[MACE-MPA-0 (machine-learned potential)] RbLaGe2O6 (P4/mmm): modulus of rigidity (Hill average) = 106.6 GPa, Hill-averaged Young's modulus = 261.9 GPa, elastic stiffness coefficient c11 = 265.9 GPa, elastic stiffness coefficient c12 = 106.0 GPa, elastic stiffness coefficient c13 = 112.7 GPa, elastic stiffness coefficient c33 = 253.5 GPa
[r²SCAN+D3(BJ)] In4Se3S (P3m1): volume = 28.9 Å3/atom
[PBE+D3(BJ)] TiPt2Se6 (P-3m1), under uniaxial strain of +1.2% in the [1-100] direction: a-axis lattice constant = 3.718 Å, lattice parameter c = 15.59 Å, mass density = 8.179 g/cc, average nearest-neighbor distance = 2.534 Å, minimum distance from Ti to its nearest neighbors = 2.589 Å, longest center-to-vertex distance in the Ti coordination polyhedron = 2.601 Å
[PET-OMat-S (machine-learned potential)] Ti2NbMoAl12 (P4/mmm): volume = 15.7 Å3/atom
[revPBE] NaCl-type RbCl (remark: without LO-TO splitting): maximum zone-center phonon frequency (no LO-TO splitting) = 85 cm⁻¹; vs experiment: RbCl (Fm-3m): highest zone-centre phonon = 118 cm⁻¹ (film, far-infrared transmission)
[LAK] InGa2AlAs4 (R3m), [0001] axis strained by -3%, remaining dimensions unchanged: calculated direct gap Eg,dir = 1.067 eV
[DFT-PBEsol] Mn5C2 (C2/c), +3% biaxial strain in the (001) plane, other dimensions held: average nearest-neighbor distance = 1.983 Å, minimum distance from C to its nearest neighbors = 1.974 Å, longest center-to-vertex distance in the C coordination polyhedron = 2.249 Å
[rVV10] Sn4S2TeSe (Pm): volume = 29.0 Å3/atom